Q: What does r2SCAN meta-GGA give for MgZn2P2 (space group P-4m2)?
A: The shear modulus G is 34 GPa and the Young's modulus E is 87 GPa.

Task: estimate the r2SCAN meta-GGA result for the A15 Mo3Ge (2 2 1) surface.
Answer: work function Φ 4.2 eV

Q: What does derived from DFT (r2SCAN) give for CuZn2AlSe4 (space group I-42m)?
A: The r²SCAN bandgap before the G₀W₀ correction is 1.47 eV.

Task: estimate the r2SCAN meta-GGA result for MgPd2Sn2 (space group P-3m1).
Answer: ΔE_f -0.5 eV per atom

Q: What does DFT (PBEsol) give for cubic Laves phase YIr2?
A: The average volume per atom is 18 Å³/atom.
When YIr2 (Fd-3m) is measured, the volume is 17.75 Å³/atom (diffraction).

Q: What does r2SCAN meta-GGA give for the (211) surface of CaPtGe (space group P213)?
A: The surface formation energy is 1.1 J/m2.

Q: What does HSE06 hybrid DFT give for CrTi2O5 (space group C2/c)?
A: The magnetic moment per atom is 0.2 Bohr magnetons per atom.

Task: estimate the r2SCAN meta-GGA result for the Ti2InC MAX phase (10-10) surface.
Answer: surface formation energy 1.9 J/m2

Task: estimate the r2SCAN+rVV10 result for Bi2Sn3Te6 (space group R-3m).
Answer: ΔE_f -0.3 eV per atom

Task: estimate the r2SCAN meta-GGA result for Zr4BN3 (space group P6_3/mmc).
Answer: density 6.73 g/cc, energy above the convex hull of competing phases 209 meV per atom, cohesive energy 6.89 eV per atom and D(E_F) 0.47 per eV per atom

Task: estimate the revTPSS result for C54 titanium disilicide (space group Fddd).
Answer: magnetic moment per atom 0.0 Bohr magnetons per atom

Task: estimate the r2SCAN+U result for NaGdTiO4 (space group Pbcm).
Answer: bulk modulus B_0 117 GPa